Simulation summary

formula; space group; system; method; remark; result; expt.
InGaAl4N3P3; Cm; +3% uniaxial strain along [100], other dimensions held; DFT (PBEsol); without LO-TO splitting; highest phonon wavenumber at q = 0 (without LO–TO splitting) 668 cm^-1; -
BeZn3Se4; Pm; -; GW (G₀W₀@HSE06); -; calculated energy band gap 3.47 eV; -
bcc elemental tantalum; -; -; DFT (r2SCAN); -; electrical resistivity at 300 K 14.3 uOhm cm; resistivity = 13.4 μΩ cm (293 K)
NiBiIn4; P4/mmm; -; DFT (r2SCAN); -; minimum optical phonon frequency ω_min at the Γ point (imaginary modes negative) 42.30 cm^-1; -
Hf2Mn3Ga; R-3m; +1% equibiaxial strain in (0001); DFT (PBEsol); without LO-TO splitting; highest phonon wavenumber at q = 0 (without LO–TO splitting) 350 cm^-1; -
MoWGe4; Cmmm; -; MS-B86bl; -; mean atomic volume 15.0 Å³/atom; -
Cs3BS3; P63/m; -; MACE-MPA-0 (machine-learned potential); -; mean atomic volume 52.7 Å³/atom; Cs3BS3 (P21/c): volume = 33.02 Å³/atom (diffraction)
beryllium monosulfide; P4_2/mnm; +3% equibiaxial strain in (001); DFT (PBEsol); -; mean atomic volume 15.6 Å³/atom; -
Ta2MoO8; Cmm2; on the lattice of V2MoO8; HSE06+BSE; -; binding energy of the first direct exciton 0.620 eV; -
Pt2Mo-type VNi2; Immm; uniaxially strained by +1% along [001]; PET-OMAD-S (machine-learned potential); -; "E_strain 1.028 meV per atom; uniaxial stress σ (positive in tension) 2.844 GPa"; -
Sr2AuO2F; R-3m; -; DFT (r2SCAN); -; "crystallographic density D_x 6.107 g/cm^3; average nearest-neighbor distance 2.264 Å; cell length a 4.006 Å; c lattice constant 24.84 Å; mean distance d_avg of the 12 nearest atoms from the F site 2.964 Å"; -
Hf2TiO6; C2/m; -; MS0; -; electron effective mass 1.91 m_e; -
cubic ZrPt3; -; -1.5% equibiaxial strain in (001); DFT (PBEsol); -; mean atomic volume 15.7 Å³/atom; unstrained ZrPt3 (Pm-3m): volume = 15.88 Å³/atom (diffraction)
BaAg2Sn2; I4/mmm; +0.75% equibiaxial strain in (100); optB88-vdW; -; mean atomic volume 28.8 Å³/atom; unstrained BaAg2Sn2 (I4/mmm): volume = 26.26 Å³/atom (diffraction)
Cr3Si-type Ti3Pt; -; -; DFT (LDA); -; density of states within about 0.2 eV of the Fermi energy 1.188 states/eV per atom; -
In2AlN3; P3m1; at 5 gigapascals; DFT (PBEsol); -; mean atomic volume 13.3 Å³/atom; -